DFT results

compound & space group & system & theory & remark & result & measured \\
\hline
Nb$_{2}$SiN & P4/mmm & +2.25% shear, axes [110] and [001] & TPSS & - & calculated bandgap 0.00 eV & - \\
AgO & R3m & - & GGA-PBEsol & - & V/N 15.1 Å³ per atom & AgO (C2/c): volume = 13.33 Å³/atom (diffraction) \\
Pb2TiSnO6 & P4/mmm & - & GGA-PBEsol & - & calculated bandgap 1.82 eV & - \\
bixbyite Y$_{2}$O$_{3}$ & - & - & GGA-PBEsol & - & calculated bandgap 3.99 eV & band gap = 5.6 eV (cubic) \\
Ti$_{2}$Si$_{3}$C$_{5}$ & P3m1 & - & HSE03 & - & calculated bandgap 1.55 eV & - \\
L21 Rh$_{2}$CuSn & - & - & AM05 & - & N(E) within ~0.2 eV of E$_{F}$ 0.386 states/eV per atom; ⟨v$_{F}$⟩ 5.198 10⁵ m/s & - \\
rock salt MgTe & - & - & LDA & - & bulk modulus B 50 GPa & - \\
SnSi$_{7}$C$_{8}$ & Pm & -1.5% (001) biaxial strain & GFN1-xTB (tight binding) & doubtful & average electron effective mass 0.57 m₀ & - \\
PbNbO$_{3}$ & Pm$\bar{3}$m & - & AM05 & - & V/N 13.4 Å³ per atom & - \\
GeZrTi$_{2}$O$_{8}$ & Cmm2 & - & GGA-PBEsol & - & V/N 10.7 Å³ per atom & - \\
Pb$_{3}$S$_{2}$Te & Cmmm & - & LDA & - & V/N 27.7 Å³ per atom & - \\
layered perovskite Sr$_{2}$Nb$_{2}$O$_{7}$ & Cmc2$_{1}$ & -0.5% (100) biaxial strain & PET-OMAD-S (machine-learned potential) & - & strain energy per atom 0.318 meV atom⁻¹; avg. in-plane stress (+ = tension) -0.754 GPa & - \\
AgAlO$_{2}$ & R3m & at p = 4.5 GPa & GGA-PBE & - & hole effective mass (harmonic mean over directions) 1.306 m₀ & - \\
NaLiV$_{2}$O$_{6}$ & C2/c & -1% (001) biaxial strain & GGA-PBEsol & - & maximum first-shell bond length around vanadium 1.792 Å; strain component in the direction normal to (001) 0.452 % & - \\
PbSnSeTe & P4/mmm & - & GGA-PBE & - & V/N 31.7 Å³ per atom & - \\
KLaTi$_{2}$O$_{6}$ & Amm2 & +2% strain along [001], no Poisson relaxation & GGA-PBE & - & strain energy per atom 2.404 meV atom⁻¹; σ$_{uniaxial}$ (tensile > 0) 3.341 GPa & - \\